First-principles data

crystal  symmetry  system  method  remark  calculated band gap [eV]  measured
PtLi<sub>5</sub>  C2/m, No. 12  -  vdW-DF  -  0.00  -
Na2SnCl6  Fm-3m  -  DFT-r2SCAN  -  2.89  -
Ba<sub>4</sub>Hf<sub>3</sub>S<sub>10</sub>  I4/mmm, No. 139  +3.6% shear strain between [100] and [001]  DFT-r2SCAN  -  0.99  -
RbZn4As3  P4/mmm  +1% biaxial strain in the (001) plane  DFT-HSE06  -  0.45  unstrained RbZn4As3 (P4/mmm): band gap 0.58 eV (polycrystal, Arrhenius fit of intrinsic resistivity above 595 K)
Ga2As2Se3Te3  P2/m  -  rVV10  -  0.00  -
C<sub>14</sub>H<sub>16</sub>Cl<sub>2</sub>N<sub>2</sub>O<sub>6</sub>  P-1, No. 2  at 1.5 GPa  HSE06+D3  -  2.49  -
Sn2ZnN  P63/mmc  on the lattice of Ti2ZnN  DFT (LDA)  -  0.00  -
In<sub>6</sub>WO<sub>12</sub>  R-3, No. 148  -  evGW0@PBEsol  -  3.15  -
RbBrI6  R-3m  -  DFT-HSE06  -  1.77  -
GaCu<sub>2</sub>Ag  P4/mmm, No. 123  on the lattice of AuCu2Ag  HSE12s  -  0.00  -
Mg<sub>2</sub>Cr<sub>2</sub>O<sub>7</sub>  C2/m, No. 12  spins up-up-down  DFT-HSE06  -  1.98  -
ordered PbS<sub>0.2</sub>Te<sub>0.8</sub>  R-3m, No. 166  +2.25% biaxial strain in the (11-20) plane  DFT-HSE06  -  0.93  -
LaMnSiN  P4/nmm, No. 129  spins alternating (110) planes  DFT-HSE06  -  0.00  -
ordered FeIr<sub>2</sub>In<sub>0.75</sub>Ga<sub>0.25</sub>  Pm-3m, No. 221  on the lattice of Fe4Co8In3Ga  DFT-r2SCAN  -  0.00  -
Pd<sub>4</sub>Zn<sub>3</sub>Al  I4/mmm, No. 139  -  DFT-r2SCAN  -  0.00  -
SrMnAlIn2  P4/mmm  -  DFT-r2SCAN  not the ground state; doubtful  0.00  -
CaAg<sub>2</sub>SnS<sub>4</sub>  I222, No. 23  -  DFT (LDA)  -  0.41  -
Ga<sub>6</sub>AsP<sub>5</sub>  C222, No. 21  -  evGW@r²SCAN  -  2.14  -
AgCO<sub>3</sub>  R-3c, No. 167  +3% biaxial strain in the (0001) plane  DFT (LDA)  -  0.00  -
In<sub>2</sub>SSe<sub>2</sub>  R3m, No. 160  -  rVV10  -  0.00  -
A15 Nb<sub>3</sub>Pt  -  -  HSE12s  -  0.00  band gap 0 eV (A15, a metal, no gap)
In<sub>7</sub>Te  Fm-3m, No. 225  +0.8% uniaxial strain along [111]  HSE12s+SOC  -  0.00  -
CaLaAuCd  F-43m, No. 216  -  DFT-HSE06  -  0.00  -
C<sub>6</sub>Br<sub>4</sub>O<sub>6</sub>Ru<sub>2</sub>  C2/m, No. 12  at 4 GPa  HSE06+D3  -  3.43  -